Calculated properties

monoclinic PbTi2O6 [C2/m], Ti on the Pb site, chemical potentials set by the host's decomposition products by r2SCAN with HSE06 band edges (remark: further charges may be stable) → defect formation energy at the valence band maximum (q = +1) 0.24 eV
CsSn2VBr8 [P-1] by r2SCAN+SOC → magnetocrystalline anisotropy constant 0.070 MJ/m³, E_MAE 0.17 meV per magnetic atom
rhombohedral yttrium oxide fluoride, Gd atom occupying an Y lattice site by r2SCAN with HSE06 band edges (remark: further charges may be stable; 4f levels left out) → ε(0/1-) − Ev 6.17 eV, Ec − ε(0/1-) 0.47 eV
zinc-blende CuCl [F-43m], on the r2SCAN structure by G₀W₀@HSE06 → calculated band-gap energy 3.4 eV; vs experimental value: band gap = 3.3 eV (approximate)
tetragonal FeIr4CuGa2 [P4/mmm] by r²SCAN → zz component of the Ir electric-field-gradient tensor in its principal axis system 2.59 ×10²¹ V/m², iridium electric field gradient (EFG) asymmetry parameter 0.39, absolute value of the nuclear quadrupole coupling constant of iridium 51.2 MHz, highest NQR transition frequency for Ir 26.2 MHz
BaMg2PdAl [P4/mmm] by r²SCAN → zz component of the Ba electric-field-gradient tensor in its principal axis system 0.78 ×10²¹ V/m², barium electric field gradient (EFG) asymmetry parameter 0.00, absolute value of the nuclear quadrupole coupling constant of barium 4.45 MHz, highest NQR transition frequency for Ba 2.22 MHz, magnesium electric field gradient (EFG) asymmetry parameter 0.12
Pb2NbO2(SeO3)2Cl [P21], W on Nb's site, in the growth that favours it most by r2SCAN with HSE06 band edges (remark: further charges may be stable) → defect formation energy at the valence band maximum (q = +1) -1.85 eV, defect formation energy at the valence band maximum (q = -1) 4.90 eV
tetragonal platinous oxide, conduction electrons by HSE06+SOC → thermoelectric power at 600 K and a carrier density of 1e+18 cm⁻³ -724 μV K⁻¹, thermoelectric power at 600 K and a carrier density of 1e+19 cm⁻³ -526 μV K⁻¹, thermoelectric power at 600 K and a carrier density of 1e+20 cm⁻³ -329 μV K⁻¹, thermoelectric power at 600 K and a carrier density of 1e+21 cm⁻³ -145 μV K⁻¹
Fe2P2O7 [P21/c], at 300 K by r2SCAN+U → lattice thermal conductivity κL of an individual 100 nm crystallite along the c axis 1.5 W/(m·K)
cubic CsYbBr3 [Pm-3m], holes by r2SCAN+SOC (remark: The undoped crystal's own electrons and holes change the coefficient by 10 μV/K or more up to 10¹⁸ per cm³ at 300 K, up to 10²⁰ at 600 K and up to 10²¹ at 900 K, and the second set's often at heavier doping and lower temperature too. Those values, of which some even have their sign reversed, hang on the gap, and on giving electrons and holes the same relaxation time. r2SCAN usually makes a gap too narrow. HSE06 gives these bands a gap of 2.36 eV; The holes are so heavy that they may hop rather than move in bands, which the calculation assumes) → maximum PF/τ at 900 K 0.00067 ×10¹⁰ W/(m K² s)
bilayer with PbI2 on top of phosphorene by HSE06 with a spin-orbit shift → calculated band gap Eg of the bottom layer 1.554 eV, calculated band gap Eg of the top layer 2.450 eV
tetragonal K2Ce(PO4)2 [I4_1/amd], at the r2SCAN geometry by G₀W₀@HSE06 → calculated band-gap energy 4.4 eV; vs experimental value: K2Ce(PO4)2 (P21/c): band gap = 2.46 eV (optical absorption)
monoclinic KHC3O2 [P2_1/c] by r2SCAN+SOC (remark: The holes are so heavy that they may hop rather than move in bands, which the calculation assumes) → Seebeck coefficient at zero doping and T = 900 K -379 μV K⁻¹
Ca6HfO8 [Fm-3m], Al on Hf's site, in the growth that favours it most by r2SCAN with HSE06 band edges → formation energy for EF in the middle of the band gap 0.47 eV
MnPt4Cu3 [I4/mmm] by r2SCAN+SOC → orbital moment of Mn for a-axis magnetisation 0.047 μB, orbital contribution to the Mn magnetic moment with spins oriented along [0 1 0.64] 0.033 μB, orbital contribution to the Pt magnetic moment with spins oriented along [0 1 0.64] -0.005 μB
zinc-blende InP [F-43m], interstitial Mn, in the growth that favours it most by r2SCAN+rVV10 with HSE06 band edges (remark: further charges may be stable) → formation energy for EF in the middle of the band gap 1.24 eV
monoclinic K3Th2NpN6 [C2/m] by r²SCAN → E_above_hull 38 meV/atom
rhombohedral La3Ni2Pt7 [R-3m] by r2SCAN+SOC → local orbital moment on Ni for spin quantisation along the c axis 0.022 μB, orbital moment of Ni for a-axis magnetisation 0.012 μB
orthorhombic Hf2ZrFe [Cmcm] by r2SCAN+SOC → orbital moment of Zr for a-axis magnetisation 0.006 μB, local orbital moment on Hf for spin quantisation along the c axis -0.028 μB
RbNpS3 [Pm-3m] by r2SCAN+rVV10 → zz component of the Rb electric-field-gradient tensor in its principal axis system 0.00 ×10²¹ V/m², zz component of the Np electric-field-gradient tensor in its principal axis system 0.00 ×10²¹ V/m², zz component of the S electric-field-gradient tensor in its principal axis system -2.99 ×10²¹ V/m², sulfur electric field gradient (EFG) asymmetry parameter 0.00, absolute value of the nuclear quadrupole coupling constant of sulfur 5.01 MHz, highest NQR transition frequency for S 2.51 MHz
trigonal CaMg5Bi4 [P-3m1] by r2SCAN+SOC (remark: The undoped crystal's own electrons and holes change the coefficient by 10 μV/K or more up to 10¹⁹ per cm³ at 300 K, up to 10²⁰ at 600 K and up to 10²⁰ at 900 K, and the second set's often at heavier doping and lower temperature too. Those values, of which some even have their sign reversed, hang on the gap, and on giving electrons and holes the same relaxation time. r2SCAN usually makes a gap too narrow. HSE06 gives these bands no gap) → intrinsic Scc(900 K) 86 μV K⁻¹
cubic Fe15Ir [Pm-3m] by r²SCAN → lowest plasmon energy 16.06 eV
monoclinic aluminium orthophosphate [P2_1], conduction electrons by r2SCAN+SOC → thermoelectric power at 600 K and a carrier density of 1e+18 cm⁻³ -509 μV K⁻¹
HfRh3B [Pm-3m] by HSE06+SOC → thermoelectric power of the undoped crystal at 300 K with density-of-states scattering -234 μV K⁻¹, thermoelectric power of the undoped crystal at 600 K with density-of-states scattering -145 μV K⁻¹, thermoelectric power of the undoped crystal at 900 K with density-of-states scattering -108 μV K⁻¹
NaFe(SO4)2 [C2/m], at 300 K by r2SCAN+U → percentage contribution of four-phonon processes to the scattering of heat-carrying phonons 11, percent of lattice heat conduction due to interband phonon tunneling 16
tetragonal V2CoIr [P4/mmm] by r²SCAN → zz component of the Ir electric-field-gradient tensor in its principal axis system 10.3 ×10²¹ V/m², iridium electric field gradient (EFG) asymmetry parameter 0.00, absolute value of the nuclear quadrupole coupling constant of iridium 203 MHz, highest NQR transition frequency for Ir 102 MHz
Sc4FeIn3 [P4/mmm] by r2SCAN+SOC → magnetocrystalline anisotropy constant -0.040 MJ/m³, E_MAE -0.042 meV per magnetic atom
BaHgSbH [P3m1] by r2SCAN+rVV10 → zz component of the Hg electric-field-gradient tensor in its principal axis system -6.61 ×10²¹ V/m², mercury electric field gradient (EFG) asymmetry parameter 0.00
orthorhombic Mg30FeCrO32 [Pmmm], Mg vacancy hopping, ion charge: 2, path: the easiest that leads in all three directions by r2SCAN+U on a learned potential's paths → activation energy for migration in all three dimensions 2.27 eV
cubic Y12Co6Ga [Im-3] by r²SCAN → magnon bandwidth 367 meV
orthorhombic copper germanium sulphide [Imm2], S on the Ge site by HSE → ε(0/1-) − Ev 0.44 eV, Ec − ε(0/1-) 0.21 eV
orthorhombic La3Ir2Ge7 [Cmmm], Mössbauer hyperfine parameters of 193Ir by r²SCAN → iridium quadrupole splitting Δ -0.91 mm/s, zz component of the Ir electric-field-gradient tensor in its principal axis system -5.89 ×10²¹ V/m², iridium electric field gradient (EFG) asymmetry parameter 0.15